Computed values

With PBEsol, we obtain for sodium lanthanum titanium oxide (NaLaTi2O6) [I-42m, no. 121] (biaxially strained by +2.4% in the (001) plane) a lowest optical phonon at the zone centre (negative if imaginary) of -167.6 cm⁻¹, a mean electronic relative permittivity of 6.644 and a long-wavelength refractive index (mean over directions) of 2.578.
With LDA, we obtain for titanium tin sulfide (TiSnS4) [C2/m, no. 12] a formation energy of -1.08 eV/atom.
Calculations on ordered Hf0.2Zr0.6Ti0.2N [Cm, no. 8] with rVV10 yield a density of states within about 0.2 eV of the Fermi level of 0.367 states/eV per atom.
With PBE+D3(BJ), we obtain for WPtS4 [P-6m2] (+2% biaxial strain in the (0001) plane, other dimensions held) a density of states within about 0.2 eV of the Fermi level of 0.473 states/eV per atom, an energy relative to the unstrained cell of 8.527 meV/atom and a mean in-plane stress, positive in tension of 3.855 GPa.
With PBEsol+D3(BJ), we obtain for ZnCdIn4Se8 [C2] (remark: doubtful: it includes the strain energy of another functional's geometry) a formation energy of -0.47 eV/atom.
Calculations on beta-Pd3Mg [Pm-3m] with PBE yield a lowest optical phonon at the zone centre (negative if imaginary) of 128.8 cm⁻¹.
With MS2, we obtain for a sheet of MoS2 (on the lattice of MoSe2) a lowest optical phonon at the zone centre (negative if imaginary) of 274.6 cm⁻¹.
Calculations on strontium hafnium ruthenium oxide (Sr2HfRuO6) [P4/mmm, no. 123] with SevenNet-l3i5 (machine-learned potential) yield an elastic constant C44 of 67.08 GPa.
Calculations on ordered W0.5Mo0.5SSe [P-6m2, no. 187] with r2SCAN+D3(BJ) yield a bulk modulus of 57 GPa.
Calculations on LiNiSi2 [Cmcm] with PBEsol yield a theoretical band gap of 0.00 eV.
Calculations on hafnium tin platinum selenide (HfSn2PtSe8) [C2/m, no. 12] with PBEsol yield a volume of 25.1 Å³/atom.
With r2SCAN+D3(BJ), we obtain for tantalum tungsten molybdenum sulfide (TaWMoS6) [P3m1, no. 156] (biaxially strained by -1.5% in the (0001) plane) a strain normal to the (0001) plane of 0.645 %.
With PBEsol, we obtain for zinc indium scandium oxide (Zn3InScO6) [R3m, no. 160] (using the Zn3InGaO6 cell parameters) a hole mass (harmonic mean over directions) of 0.998 m_e.
Calculations on TiW2NbO8 [Pmmm] (+2% uniaxial strain along [010]) with PBEsol yield a volume of 11.2 Å³/atom.
Calculations on Ruddlesden–Popper Sr3Ru2O7 [I4/mmm, no. 139] ([110] axis strained uniaxially by -0.75%) with PBE yield a mean transverse strain of 0.230 %.
With r²SCAN, we obtain for a sheet of BiSbS3 (-1.5% uniaxial strain in its plane, at right angles to a shortest lattice vector) (remark: doubtful) an ionization energy of 6.19 eV.
Calculations on orthorhombic tridymite (SiO2) [C2221] with MACE-MPA-0 (machine-learned potential) yield a volume of 15.8 Å³/atom. Experimentally, it has a volume of 15.08 Å³/atom (diffraction).
Calculations on AlB4P5 [R3m] with PBE yield a density of states within about 0.2 eV of the Fermi level of 0.097 states/eV per atom.
With r²SCAN, we obtain for ordered ScTa0.5Nb0.5O4 [I-4, no. 82] (biaxially strained by -2% in the (001) plane) a volume of 10.6 Å³/atom.
With LDA, we obtain for ReSSe [P3m1] a density of states within about 0.4 eV of the Fermi level of 0.680 states/eV per atom.
Calculations on calcium hafnium tin chloride (Ca2Hf2SnCl5) [Immm, no. 71] with SCAN (remark: doubtful: it includes the strain energy of another functional's geometry) yield a formation energy of -1.53 eV/atom.
Calculations on BaCoSO [Cmcm, no. 63] (biaxially strained by +2% in the (100) plane) with PET-OMat-S (machine-learned potential) yield a volume of 20.8 Å³/atom.
Calculations on a two-dimensional structure of WSeTe (biaxial strain ε∥ = -1%) with PBEsol yield a hole mass (harmonic mean over directions) of 0.567 m_e, an energy relative to the unstrained cell of 3.098 meV/atom and a mean in-plane stress, positive in tension of -1.427 N/m.
Calculations on hexagonal InN ([0001] axis strained uniaxially by -1.5%) with vdW-DF-cx yield a lowest optical phonon at the zone centre (negative if imaginary) of 78.98 cm⁻¹.
With PBEsol, we obtain for the Fe-Pt-Ni compound FePtNi2 [Pmm2, no. 25] a volume of 12.0 Å³/atom.
Calculations on Ni3GeSi2 [Pmm2] (+1% biaxial strain in the (001) plane) with PBE yield a longest distance from Ni to its first shell of neighbours of 2.742 Å and a strain normal to the (001) plane of -0.519 %.
With PBE+D3(BJ), we obtain for ordered WS0.75Se1.25 [P3m1, no. 156] (biaxially strained by +2% in the (0001) plane) a lattice constant a of 3.293 Å, a lattice constant c of 24.90 Å, a density of 8.709 g/cm³, a mean distance to the nearest neighbour of 2.495 Å, a shortest distance from Se to its first shell of neighbours of 2.536 Å and a longest distance from Se to its first shell of neighbours of 2.544 Å.
With PBE, we obtain for chromium manganese gallium germanide (CrMn5GaGe) [Amm2, no. 38] (applied [001]–[010] shear of +1.8%) (remark: doubtful) a density of states within about 0.2 eV of the Fermi level of 0.885 states/eV per atom, a spin polarisation near the Fermi level of 6.79 % and a largest spin moment on one atom of 2.036 μB.
Calculations on the Fe-Pt-Ni compound FePt2Ni [P-6m2, no. 187] with revPBE yield a theoretical band gap of 0.00 eV.
Calculations on the Au-Cu-Sn compound Au2CuSn3 [R-3c, no. 167] with LDA (remark: doubtful: it includes the strain energy of another functional's geometry) yield a formation energy of -0.17 eV/atom.
With Tersoff (force field), we obtain for C [Fd-3m, no. 227] a bulk modulus of 446 GPa. In the lab, C (Fd-3m) shows a bulk modulus of 444.8 GPa (diamond, Brillouin scattering).
With r²SCAN, we obtain for laurite (RuS2) a volume of 14.9 Å³/atom. In the lab, it shows a volume of 14.72 Å³/atom (diffraction).